Calculated properties

When ordered Ba0.5Sr0.5ZrO3 (space group Fm-3m) is calculated with rigid-ion Morse (force field), the mean atomic volume is 14.6 Å³ per atom.

We ran MACE-MPA-0 (machine-learned potential) on Hf2TaMn3 (space group R-3m) and found that its heat of formation is -0.25 eV atom⁻¹.

We ran r2SCAN+D3(BJ) on PtV2SnS8 (space group P2/m) and found that its mean atomic volume is 19.3 Å³ per atom.

We ran r2SCAN+D3(BJ) on TaW3SSe7 (space group P3m1) and found that its mean atomic volume is 20.6 Å³ per atom.

We ran rSCAN on face-centered cubic Au (+0.75% (111) biaxial strain) and found that its mean atomic volume is 17.8 Å³ per atom. Experiment gives unstrained Au (Fm-3m) a volume of 16.96 Å³/atom (diffraction).

We ran MACE-MPA-0 (machine-learned potential) on Ba2PtAl (space group R3m) and found that its heat of formation is -0.61 eV atom⁻¹.

We ran r2SCAN+D3(BJ) on C8H20Cu2I2N4S4 (space group P-1) (at 0.5 GPa) (remark: doubtful) and found that its hole eff. mass (directional harmonic avg.) is 6.274 m_0.

We ran PET-MAD-S 1.6 (machine-learned potential) on AgCu2AsTe4 (space group I-42m) and found that its frequency of the lowest Γ-point optical mode (negative values denote imaginary frequencies) is 40.07 cm^-1.

We ran MACE-MPA-0 (machine-learned potential) on La2HfRh4Ge3 (space group P-4m2) and found that its heat of formation is -0.92 eV atom⁻¹.

We ran r2SCAN meta-GGA on Sc3CuO (space group P4/mbm) and found that its density of states within about 0.2 eV of the Fermi energy is 0.674 states/eV per atom.

We ran PET-MAD-S 1.6 (machine-learned potential) on Cu4Al3 (space group R3) (remark: without LO-TO splitting) and found that its highest optical phonon frequency at Γ is 357 cm^-1.

We ran HSE06 hybrid DFT on Tl2MnF6 (space group P-3m1) and found that its theoretical E_g is 3.54 eV.